First-principles data

We ran PET-OMat-S (machine-learned potential) on W₂MoO₉ [P4/mmm, tetragonal] and found that its lowest optical-branch frequency at the BZ center (negative for an imaginary mode) is -319.0 cm⁻¹.

We ran DFT (PBEsol) on Na₂CoAlO₄ [C2/m, monoclinic] (-0.8% uniaxial strain along [001]) and found that its cell volume per atom is 9.3 Å^3/atom.

We ran rigid-ion Morse (force field) on NiCr2O4 [Fd-3m] (-1.5% uniaxial strain along [001]) and found that its cell volume per atom is 10.5 Å^3/atom. As measured, unstrained NiCr2O4 (Fd-3m) has a volume of 10.24 Å³/atom (302 K, diffraction).

We ran revTPSS on hcp magnesium metal and found that its cell volume per atom is 22.6 Å^3/atom. As measured, it has a volume of 23.79 Å³/atom (diffraction).

We ran DFT (PBEsol) on K2Sn2PSb [P3m1] (remark: doubtful: the gap is so narrow that the bands may be inverted) and found that its hole effective mass (harmonic mean over directions) is 0.213 m₀.

We ran HSE06 hybrid DFT on a sheet of Pt₃SSe₅ (remark: doubtful) and found that its ionisation energy is 6.46 eV.

We ran r2SCAN meta-GGA on ZrNbO4 [P-4m2] and found that its density of states within about 0.2 eV of the Fermi energy is 0.643 states/eV per atom.

We ran optB88-vdW on SiSn [F-43m] and found that its electron effective mass m* is 0.03 m₀.

When Al₃PAs₂ [Imm2, orthorhombic] is calculated with PET-OMat-S (machine-learned potential), the Debye temperature from elastic constants is 420.1 K.

When FeZnO₂ [P6̄m2, hexagonal] is calculated with MACE-MPA-0 (machine-learned potential) (remark: not the ground state), the G_Hill is 36.05 GPa, the Young's modulus (Voigt–Reuss–Hill average) is 98.52 GPa, the elastic stiffness constant C11 is 178.7 GPa, the elastic stiffness constant C12 is 131.6 GPa, the elastic stiffness constant C13 is 79.65 GPa and the elastic stiffness constant C33 is 176.1 GPa.

When ordered Sr₀.₅Ca₀.₅F₂ [R3̄m, rhombohedral] (+1.5% biaxial strain in the (0001) plane) is calculated with PET-OMAD-S (machine-learned potential) (remark: without LO-TO splitting), the highest optical phonon frequency at Γ is 322 cm⁻¹.

We ran HSE06@PBE on CaZnO₂ [R3m, rhombohedral] and found that its calculated direct gap Eg,dir is 3.277 eV.